{"formula": "ScSi2TaO8", "sg": "I-4", "case": "O_i^{×} center, 24-site supercell", "xc": "HSE", "computed widest gap near the Fermi level [eV]": 5.063, "computed gap between filled and empty levels [eV]": 5.063}
{"formula": "MgHfBi", "case": "(100) film, about 11 Å thick ({110} on the underlying tetragonal axes), with Hg for the outermost Mg", "xc": "LDA", "density of states within about 0.2 eV of the Fermi level [states/eV per atom]": 0.419}
{"formula": "Pt2Zn3Sn2", "sg": "P63/mmc", "case": "In_Zn center (9-fold site), 1/18 substitution", "xc": "GGA-PBEsol", "density of states within about 0.4 eV of the Fermi level [states/eV per atom]": 0.269}
{"formula": "TmAg2In", "sg": "Fm-3m", "xc": "r²SCAN", "volume [Å³/atom]": 21.0, "expt.": "volume = 20.24 Å³/atom (diffraction)"}
{"formula": "(10-10)-oriented CdZn2S3 surface", "sg": "P31m", "case": "11.7 Å thick film", "xc": "r²SCAN+D3(BJ)-ATM", "surface energy [J/m2]": 0.55}
{"formula": "SnGe4Se3Te2", "sg": "P1", "case": "neutral Ge-on-Te antisite (3-fold site), 30-atom cell, from the pure elements", "xc": "HSE", "remark": "doubtful: it includes the strain energy of another functional's geometry", "formation energy [eV]": 1.27}
{"formula": "Y4GaAsS2", "sg": "P2/m", "case": "Cl_S center (site 2 of 2), 1/8 substitution", "xc": "r²SCAN+D3(BJ)-ATM", "substitution energy [eV]": 1.19}
{"formula": "Be4FeSi", "sg": "F-43m", "case": "Mn_Fe center, 1/8 substitution", "xc": "GGA-PBEsol", "substitution energy [eV]": 0.57}
{"formula": "Ta3Nb5P8", "sg": "Cm", "case": "neutral P-on-Nb antisite (site 2 of 5), 32-atom cell, from the pure elements", "xc": "r²SCAN+SOC", "remark": "doubtful: it includes the strain energy of another functional's geometry", "formation energy [eV]": 4.75}
{"formula": "Bi3PS3", "sg": "P21/m", "case": "Va_Bi^{×} center (next to 3 P and 3 S), 28-atom supercell, referenced to the pure elements", "xc": "HSE", "remark": "doubtful: it includes the strain energy of another functional's geometry", "formation energy [eV]": 3.53}
{"formula": "ScNi4Cu", "sg": "F-43m", "case": "Va_Cu^{×} center, 24-site supercell", "xc": "OFR2", "density of states within about 0.4 eV of the Fermi level [states/eV per atom]": 0.942}
{"formula": "CdZn6Se7", "sg": "R3m", "case": "Va_Se^{×} center (site 4 of 7), 42-atom supercell, referenced to the pure elements", "xc": "optPBE-vdW", "remark": "doubtful: it includes the strain energy of another functional's geometry", "formation energy [eV]": 2.93}
{"formula": "(110)-oriented MoRhPt surface", "sg": "I4mm", "case": "5.8 Å thick film", "xc": "MACE-MPA-0 (machine-learned potential)", "surface energy [J/m2]": 2.50}
{"formula": "Sr4MgZn3", "sg": "Pmm2", "case": "Va_Zn^{×} center (7-fold site), 32-atom supercell, referenced to the pure elements", "xc": "GGA-PBEsol", "formation energy [eV]": 0.50}
{"formula": "Ba3VO5", "sg": "I4/mcm", "case": "Va_Ba^{×} center (10-fold site), 36-site supercell", "xc": "GGA-PBEsol", "density of states within about 0.4 eV of the Fermi level [states/eV per atom]": 0.359, "spin polarisation near the Fermi level [%]": 58.48, "net spin moment of the cell [μB]": 1.991, "largest spin moment on one atom [μB]": 0.355}
{"formula": "NaGaAs", "sg": "C2/m", "case": "Ga_As^{×} center, 36-site supercell", "xc": "HSE", "remark": "doubtful: the k-mesh, or the interpolation on it, may be too coarse", "computed widest gap near the Fermi level [eV]": 0.254}
{"formula": "PdSnSe4", "case": "Se_Sn^{×} center in a sheet, 36-site supercell", "xc": "rev-vdW-DF2", "ionization potential [eV]": 5.72}
{"formula": "MgVO2", "sg": "C2/m", "case": "Y substituting for Mg, 1 in 8", "xc": "LDA (VWN)", "remark": "doubtful: the moment doesn't fit the electron count, so bands are partly filled on this k-mesh", "net spin moment of the cell [μB]": 0.849, "largest spin moment on one atom [μB]": 1.971}
{"formula": "(110)-oriented V3Se4 surface", "sg": "C2/m", "case": "6.4 Å thick film", "xc": "GGA-PBEsol", "remark": "not the ground state", "computed band gap [eV]": 0.00}
{"formula": "(001)-oriented SnGe surface", "sg": "P21", "case": "hydrogen-terminated film, 15.1 Å thick", "xc": "r²SCAN", "computed band gap [eV]": 0.79}
{"formula": "TaPd2", "sg": "Fmmm", "xc": "r²SCAN", "bulk modulus [GPa]": 225}
{"formula": "In2Ga2TeS3", "sg": "Fmm2", "xc": "HSE", "computed band gap [eV]": 0.27}
{"formula": "CaPtCuGa2", "sg": "P4/nmm", "case": "(100) surface, 8.5 Å film", "xc": "SG4", "remark": "doubtful: the cells may differ in a second way, such as a distortion that only some of them made, so their differences needn't come from the stated change", "density of states within about 0.2 eV of the Fermi level [states/eV per atom]": 0.478}
{"formula": "MgMn2Cl6", "sg": "C2/m", "case": "Va_Cl^{×} center (next to 3 Mn), 36-site supercell", "xc": "optB88-vdW", "remark": "not the ground state", "net spin moment of the cell [μB]": 39, "largest spin moment on one atom [μB]": 4.609}